CsCl-type cesium bromide | HSE06 hybrid DFT | volume 41 Å³/atom
B1 lithium bromide | BLYP | volume 22 Å³/atom [experimental value: volume = 20.81 Å³/atom (diffraction)]
double perovskite barium nickel tungstate | optB86b-vdW | volume 13 Å³/atom [experimental value: volume = 13.12 Å³/atom (diffraction)]
crocoite (lead chromate) | r2SCAN meta-GGA | volume 15 Å³/atom [experimental value: volume = 14.62 Å³/atom (diffraction)]
monazite-type strontium chromate | PBE0 | volume 14 Å³/atom [experimental value: volume = 14.26 Å³/atom (diffraction)]
BaTm2ZnO5 (Pnma) | PBE+D3 | volume 13 Å³/atom [experimental value: volume = 13.57 Å³/atom (diffraction)]
alpha-BeCl2 (Ibam) | r²SCAN+rVV10 | volume 22 Å³/atom [experimental value: volume = 22.58 Å³/atom (diffraction)]
TlAsSe2 (P21/c) | GGA-PBE | volume 30 Å³/atom [experimental value: volume = 27.29 Å³/atom (293 K, diffraction)]
NbI5 (P-1) | revPBE (remark: it relaxed far from the starting structure) | volume 84 Å³/atom [experimental value: volume = 37.95 Å³/atom (diffraction)]
orthorhombic GeS (Pnma) | r²SCAN-L | volume 22 Å³/atom [experimental value: volume = 20.48 Å³/atom (diffraction)]
Cr2O3 (R-3c) | vdW-DF-cx | volume 9 Å³/atom [experimental value: volume = 9.66 Å³/atom (diffraction)]
NiCO3 (R-3c) | revPBE | volume 10 Å³/atom [experimental value: volume = 8.98 Å³/atom (diffraction)]
cesium silver indium chloride double perovskite (#225) | RPBE | volume 33 Å³/atom [experimental value: volume = 28.68 Å³/atom (213 K, diffraction)]
PtHg2 intermetallic (#123) | vdW-DF3-opt2 | volume 22 Å³/atom [experimental value: volume = 21.33 Å³/atom (diffraction)]
Ba2CuTeO6 (#12) | PBE+D3 | volume 14 Å³/atom [experimental value: Ba2CuTeO6 (I4/m): volume = 13.50 Å³/atom (diffraction)]
KDP-type ammonium dihydrogen arsenate | GGA-PBE | volume 10 Å³/atom [experimental value: volume = 9.53 Å³/atom (diffraction)]
Cu2Sb (P4/nmm) | PBE0 | volume 16 Å³/atom [experimental value: volume = 16.28 Å³/atom (diffraction)]
bismuthinite (Bi2S3) (Pnma) | revPBE (remark: it relaxed far from the starting structure) | volume 36 Å³/atom [experimental value: volume = 25.35 Å³/atom (diffraction)]
MnBr2 (P-3m1) | revPBE (remark: it relaxed far from the starting structure) | volume 39 Å³/atom
delafossite palladium cobaltate | r²SCAN+D4 | volume 10 Å³/atom
NbS2Cl2 (#12) | GGA-PBEsol | volume 23 Å³/atom [experimental value: volume = 21.75 Å³/atom (diffraction)]
sodium boride NaB15 (#74) | revPBE+D3 | volume 8 Å³/atom [experimental value: volume = 7.92 Å³/atom (diffraction)]
Ba2GdInTe5 (Cmc21) | HSE06 hybrid DFT | volume 37 Å³/atom [experimental value: volume = 35.32 Å³/atom (153 K, diffraction)]
silicon tetraiodide (SiI4) (#205) | HSE06+D3 | volume 39 Å³/atom [experimental value: volume = 42.98 Å³/atom (diffraction)]
ErSi (Cmcm) | revPBE | volume 21 Å³/atom [experimental value: volume = 20.49 Å³/atom (diffraction)]
chalcopyrite AgFeSe2 (#122) | PBE+U | volume 25 Å³/atom
dicopper tin trisulfide (Cu2SnS3) (#9) | rev-vdW-DF2 | volume 20 Å³/atom [experimental value: volume = 20.11 Å³/atom (diffraction)]
cesium carbonate (Cs2CO3) (#14) | revPBE+D3 | volume 22 Å³/atom [experimental value: volume = 21.21 Å³/atom (diffraction)]
palladium thiophosphate (Pd3P2S8) (#164) | vdW-DF3-opt2 | volume 23 Å³/atom [experimental value: volume = 22.54 Å³/atom (diffraction)]
K2SO4 (Pnma) | vdW-DF2 | volume 16 Å³/atom [experimental value: volume = 15.36 Å³/atom (200 K, diffraction)]
type-a potassium copper fluoride | rVV10 | volume 14 Å³/atom [experimental value: volume = 13.48 Å³/atom (diffraction)]
barium samarium indium selenide Ba2SmInSe5 (#36) | vdW-DF2 | volume 34 Å³/atom [experimental value: volume = 29.67 Å³/atom (153 K, diffraction)]